Calculated properties

Calculations on Ba2ScNbO6 [P4/mmm, tetragonal] (uniaxially strained by +1% along [110]) with r²SCAN yield a calculated VBM–CBM gap of 0.89 eV.
Calculations on Cd2ZnCl6 [C2/m] (+0.8% biaxial strain in the (010) plane) with PET-MAD-S 1.6+D3(BJ) (machine-learned potential) yield a mean atomic volume of 23.7 A^3/atom.
Measurements on unstrained MnSi (B20, P213) find an ordered moment of 0.4 μB (for Mn, approximate, helical ordered state). With LDA, we obtain for FeSi-type MnSi (biaxially strained by +1% in the (111) plane) a density of states within about 0.2 eV of the Fermi energy of 0.714 states/eV per atom, a spin polarization near E_F of -36.43 % and a maximum spin magnetic moment on a single atom of 1.144 Bohr magnetons.
With PBEsol, we obtain for ordered Ge1.5Si1.5N4 [P-6, hexagonal] (biaxially strained by -1% in the (0001) plane) a lattice strain Δd/d_0 of the (0001) planes of 0.449 %.
Measurements on TiO2 (anatase, I41/amd) find a smallest direct gap of 3.98 eV (experiment quoted from earlier work). With GW (G0W0 from LDA), we obtain for fluorite TiO2 a calculated lowest direct bandgap of 2.989 eV.
Calculations on Sr2HfSiO6 [Fm-3m, cubic] with PBEsol (remark: doubtful) yield a hole conductivity effective mass (directional harmonic mean) of 1.130 m_e.
With r²SCAN, we obtain for a sheet of PtSSe a mean NN distance of 2.441 Å, a geometric thickness (center to center of the outermost atoms) of 2.562 Å, an a of 3.620 Å and a mean bond length between the Pt site and its 6 nearest neighbours of 2.452 Å.
Experiment gives CdAl2S4 (I-4) a volume of 22.82 Å³/atom (diffraction). Calculations on spinel CdAl2S4 [Fd-3m, cubic] with revPBE yield a mean atomic volume of 20.3 A^3/atom.
With r2SCAN+D3(BJ), we obtain for B2NP [Amm2, orthorhombic] (at 2 GPa) an a of 6.686 Å, a lattice parameter b of 2.822 Å, a lattice constant c of 15.02 Å, a calculated density of 2.341 g/cm3, a mean NN distance of 1.574 Å and a smallest first-neighbour distance of nitrogen of 1.409 Å.
With PBE, we obtain for ReTe2 [Pa-3, cubic] (biaxially strained by +1.6% in the (110) plane) a mean atomic volume of 24.1 A^3/atom.
With r²SCAN, we obtain for Cu3Al [P-3m1, trigonal] a density of states within about 0.4 eV of the Fermi energy of 0.291 states/eV per atom.
With PBE, we obtain for ZrPdSi2 [Pmn21, orthorhombic] (in the ZrNiSi2 lattice) a density of states within about 0.2 eV of the Fermi energy of 0.252 states/eV per atom.
With rVV10+U, we obtain for YTiAl2O6 [I-42m, tetragonal] a net spin moment of 0.10 Bohr magnetons per atom.
With LAK, we obtain for Ir2PtPdSi4 [Pm] (+1.6% biaxial strain in the (001) plane) a density of states within about 0.2 eV of the Fermi energy of 0.153 states/eV per atom, a strain-induced change in total energy of 7.268 meV per atom and an average in-plane stress (σ_xx + σ_yy)/2 (tensile > 0) of 4.820 GPa.
Calculations on ordered W0.5Mo0.5N [P63/mmc, hexagonal] (biaxially strained by +1.5% in the (0001) plane) with PET-MAD-S 1.6 (machine-learned potential) yield a strain-induced change in total energy of 8.087 meV per atom and an average in-plane stress (σ_xx + σ_yy)/2 (tensile > 0) of 8.229 GPa.
Calculations on AuHg3 [Pm-3n] with optB88-vdW (remark: doubtful) yield a density of states within about 0.2 eV of the Fermi energy of 0.308 states/eV per atom.
In the lab, unstrained Si (Fd-3m) shows a volume of 20.02 Å³/atom (298 K, diffraction). With PET-OMat-S (machine-learned potential), we obtain for open-framework Si (Si24) (biaxially strained by -1.5% in the (001) plane) a mean atomic volume of 21.5 A^3/atom.
With PBEsol, we obtain for ZrSi2N4 [Pm, monoclinic] a mean atomic volume of 12.1 A^3/atom.
With r²SCAN, we obtain for VCo2NiSi2 [Pmc21, orthorhombic] a density of states within about 0.4 eV of the Fermi energy of 0.648 states/eV per atom, a spin polarization near E_F of 15.68 % and a maximum spin magnetic moment on a single atom of 1.203 Bohr magnetons.
As measured, InAs (F-43m) has a shear modulus of 30.5 GPa (isotropic average) and a Young's modulus of 74 GPa. With PBE, we obtain for wurtzite InAs [P63mc] (remark: doubtful) an isotropic shear modulus μ (Hill approximation) of 23.00 GPa, a polycrystalline Young's modulus (Hill) of 59.69 GPa, an elastic tensor component C11 of 81.30 GPa, an elastic tensor component C12 of 39.56 GPa, an elastic tensor component C13 of 25.22 GPa and an elastic tensor component C33 of 99.15 GPa.
With PBE, we obtain for TiBrCl [P4/nmm] a net spin moment of 0.67 Bohr magnetons per atom.
With rSCAN, we obtain for LaSi2TaO8 [I-4m2, tetragonal] (remark: doubtful: it includes the strain energy of another functional's geometry) a heat of formation of -3.13 eV/atom.
Calculations on Li12Mn4SO11 [Amm2, orthorhombic] with HSE06 (remark: not the ground state) yield a net spin moment of 0.57 Bohr magnetons per atom.
In experiments on S (amorphous, glassy), the Poisson's ratio is 0.379 (273 K). With PBE+D3, we obtain for S [P3121] an elastic tensor component C33 of 115.4 GPa, an elastic tensor component C44 of 6.65 GPa and a polycrystalline Poisson's ratio ν (Hill average) of 0.266.